Task: estimate the vdW-DF3-opt1 result for TiW<sub>2</sub>Nb<sub>3</sub>C<sub>3</sub> (R3).
Answer: formation energy -0.48 eV per atom

Q: What does HSE06 hybrid DFT give for Co2CdGe2 (P-3m1)?
A: The formation energy is 0.31 eV per atom.

Q: What does SCAN give for CdCo<sub>3</sub>Al<sub>2</sub> (P4/mmm)?
A: The formation energy is -0.28 eV per atom.

Task: estimate the rMS-RPBEl result for NbPt<sub>2</sub> (I4/mmm).
Answer: formation energy -0.72 eV per atom

Task: estimate the HSE06+D3(BJ) result for Ge<sub>4</sub>AsP<sub>3</sub>Se<sub>4</sub> (P1).
Answer: formation energy -0.11 eV per atom

Q: What does PET-OMat-S (machine-learned potential) give for YZn<sub>2</sub>Si (Amm2)?
A: The formation energy is -0.39 eV per atom.

Q: What does r²SCAN+rVV10 give for Zr<sub>2</sub>Ge (P4/nmm)?
A: The formation energy is -0.76 eV per atom.

Task: estimate the DFT (PBEsol) result for In2Hf2O7 (C2/m).
Answer: formation energy -2.58 eV per atom

Task: estimate the WC result for A15 V3As (Pm-3n).
Answer: formation energy -0.49 eV per atom

Task: estimate the HSE06 hybrid DFT result for Pb3ZnSeTe3 (Pm).
Answer: formation energy -0.43 eV per atom

Task: estimate the optPBE-vdW result for Be<sub>2</sub>Cd<sub>2</sub>SeTe<sub>3</sub> (Fmm2).
Answer: formation energy -0.43 eV per atom

Task: estimate the HSE06 hybrid DFT result for MgZnCd2Te4 (Cm).
Answer: formation energy -0.71 eV per atom

Task: estimate the r2SCAN meta-GGA result for Rb<sub>3</sub>AuCl<sub>2</sub> (I4/mmm).
Answer: formation energy -1.55 eV per atom

Q: What does DFT (PBEsol) give for shirokshinite (KNaMg<sub>2</sub>Si<sub>4</sub>O<sub>10</sub>F<sub>2</sub>)?
A: The formation energy is -2.89 eV per atom.

Task: estimate the OFR2 result for Y3As2Bi (P-3m1).
Answer: formation energy -1.48 eV per atom

Q: What does r²SCAN+D3(BJ) give for CsKAgF<sub>5</sub> (Pmmm) (remark: doubtful: it includes the strain energy of another functional's geometry)?
A: The formation energy is -2.13 eV per atom.

Q: What does AM05 give for Pb<sub>4</sub>S<sub>2</sub>SeTe (Cm) (remark: doubtful: it includes the strain energy of another functional's geometry)?
A: The formation energy is -0.37 eV per atom.

Q: What does PBEsol+D3 give for AuSnSb (F-43m)?
A: The formation energy is -0.02 eV per atom.

Q: What does r2SCAN meta-GGA give for MgPd<sub>2</sub>Ag (P4/mmm)?
A: The formation energy is -0.44 eV per atom.

Task: estimate the DFT (PBEsol) result for AgSeO3 (P2_1/m).
Answer: formation energy -0.44 eV per atom

Q: What does rev-vdW-DF2 give for Li<sub>5</sub>TaO<sub>5</sub> (C2/m) (remark: doubtful: it includes the strain energy of another functional's geometry)?
A: The formation energy is -2.51 eV per atom.

Q: What does DFT (PBEsol) give for AlGa<sub>3</sub>Te<sub>4</sub> (Pm-3m)?
A: The formation energy is -0.26 eV per atom.

Task: estimate the r2SCAN meta-GGA result for K2Ag2SeTe (P-6m2).
Answer: formation energy -0.78 eV per atom

Q: What does rVV10 give for Ge<sub>2</sub>STe<sub>3</sub> (Cm)?
A: The formation energy is -0.03 eV per atom.

Task: estimate the r²SCAN+D3(BJ)-ATM result for Gd2S3-type Sc<sub>2</sub>O<sub>3</sub>.
Answer: formation energy -3.77 eV per atom
Experiment gives Sc2O3 (Ia-3) a formation enthalpy of -1908 kJ/mol (298 K, Kubaschewski thermochemical tables).

Q: What does HSE06 hybrid DFT give for Nb<sub>3</sub>VNi<sub>4</sub> (I4mm)?
A: The formation energy is -0.10 eV per atom.

Q: What does rev-vdW-DF2 give for BAlNAs (R3m) (remark: doubtful: it includes the strain energy of another functional's geometry)?
A: The formation energy is -0.25 eV per atom.

Task: estimate the HSE06 hybrid DFT result for HfZrTa<sub>2</sub>N<sub>2</sub> (Imma).
Answer: formation energy -1.20 eV per atom

Task: estimate the PET-MAD-S 1.6 (machine-learned potential) result for HgF<sub>2</sub> (Pnma).
Answer: formation energy -1.62 eV per atom
Measurements on HgF2 (cubic, Fm-3m) find a formation enthalpy of -422.6 kJ/mol, or -1.46 eV/atom (298 K).

Task: estimate the r2SCAN meta-GGA result for B<sub>5</sub>N<sub>2</sub>P<sub>2</sub>As (R3m).
Answer: formation energy -0.20 eV per atom

Q: What does DFT (PBEsol) give for Cd<sub>6</sub>S<sub>3</sub>SeTe<sub>2</sub> (C2/m)?
A: The formation energy is -0.41 eV per atom.

Q: What does HSE06 hybrid DFT give for GaGe2Sb (I-42d)?
A: The formation energy is -0.01 eV per atom.